Simulation summary

Task: estimate the LDA result for Sn2Ge2CSi7 in No. 8 (remark: doubtful: it includes the strain energy of another functional's geometry).
Answer: formation energy referenced to the Cm phases of Sn2Ge3Si7 and Sn2C3Si7 59.79 meV/atom

Task: estimate the HSE06 result for a two-dimensional (2D) nanosheet of Ga3Te2S.
Answer: computed VBM–CBM gap 2.43 eV

Q: What does LDA give for a neutral O vacancy (4-fold site) in Ba2CaWO6 in I4/m (30-atom cell, from the pure elements)?
A: The energy of formation is 6.57 eV.

Task: estimate the WC result for AlZr2N in No. 194.
Answer: density of states within about 0.4 eV of the Fermi energy 0.378 states/eV per atom

Task: estimate the PBE+D3 result for SeS2 in No. 5.
Answer: computed width of the largest electronic gap close to EF 1.392 eV and computed ε(lowest unoccupied) − ε(highest occupied) 1.392 eV

Q: What does RPBE give for Pb substituting for Ti in TiNb2CN2 in P-3m1 (1 in 4)?
A: The density of states within about 0.4 eV of the Fermi energy is 0.405 states/eV per atom.

Task: estimate the LDA result for the rhombohedral Sb (11-20) surface in No. 166 (4.4 Å film).
Answer: E_vac − EF 4.57 eV
Experimentally, Sb (R-3m) has a work function of 4.7 eV.

Q: What does LDA give for a sheet of NbSSe in P-3m1 (1 layer) (remark: doubtful: it includes the strain energy of another functional's geometry)?
A: The formation energy per atom is -1.01 eV atom⁻¹.

Q: What does PBE give for indium replacing tin (In_Sn) (next to 4 Ge) in ordered Sn0.25Si0.25Ge0.5 in No. 156 (1 in 8)?
A: The unit-cell parameter a is 4.157 Å, the lattice constant c is 13.80 Å, the average bond length at the dopant site (4 nearest neighbors) is 2.612 Å and the volume change per atom is -0.379 %.

Task: estimate the r2SCAN result for Mg2LiNaF6 in No. 38.
Answer: reciprocal of the direction-averaged inverse hole effective mass 2.283 m_0

Q: What does HSE06@PBE give for a sheet of CdCl2 in P-4m2 (4 layers)?
A: The computed min. direct gap is 4.414 eV.
When bulk CdCl2 (R-3m) is measured, the band gap is 6.4 eV (single crystal, near-normal-incidence reflectance).

Q: What does LDA give for a neutral Te vacancy in 1T-NiTe2 in P-3m1 (27-atom cell, Te-rich)?
A: The energy of formation is 1.51 eV.

Q: What does optB86b-vdW give for a neutral tellurium-on-bismuth antisite defect (Te_Bi) (site 2 of 2) in GeBi2Sb2Te7 in No. 156 (36-atom cell, from the pure elements) (remark: doubtful: it includes the strain energy of another functional's geometry)?
A: The energy of formation is 1.29 eV.

Q: What does PBEsol give for the AlGa2As3 (100) surface in No. 44 (4.0 Å film)?
A: The IP is 5.39 eV.

Task: estimate the LDA result for TaAgCu2S2Te2 in No. 3.
Answer: average volume per atom 23.4 A^3/atom

Task: estimate the LDA result for Pd2Ir2GeSi in No. 156 (remark: doubtful: it includes the strain energy of another functional's geometry).
Answer: formation energy per atom -0.29 eV atom⁻¹

Task: estimate the MACE-MPA-0+D3(BJ) (machine-learned potential) result for TiZrHfGeO8 in No. 82.
Answer: average volume per atom 10.7 A^3/atom

Task: estimate the PBEsol result for iron replacing aluminum (Fe_Al) (site 3 of 6) in low-temperature Al11Mn4 (1 in 22).
Answer: energy of substitution 0.83 eV

Task: estimate the PBE result for the PtNi (10-10) surface in No. 166 (5.5 Å film).
Answer: E_vac − EF 5.10 eV

Task: estimate the PBE result for SnZn4Ge3O12 in No. 8 (remark: doubtful).
Answer: reciprocal of the direction-averaged inverse hole effective mass 2.009 m_0

Q: What does WC give for niobium replacing tantalum (Nb_Ta) (site 1 of 2) in Ta2LiNaO6 in No. 146 (1 in 8)?
A: The computed width of the largest electronic gap close to EF is 3.262 eV and the computed ε(lowest unoccupied) − ε(highest occupied) is 3.262 eV.

Q: What does MACE-MPA-0 (machine-learned potential) give for Hg2Y2Cs2Se5S in No. 38?
A: The bulk modulus B0 is 24 GPa.

Task: estimate the LDA result for Ru2B3 in No. 194.
Answer: density of states within about 0.4 eV of the Fermi energy 0.213 states/eV per atom

Q: What does rSCAN give for the neutral gallium vacancy (V_Ga) (site 1 of 2) in AlGa2P3 in No. 156 (24-atom cell, from the pure elements) (remark: doubtful: it includes the strain energy of another functional's geometry)?
A: The energy of formation is 4.73 eV.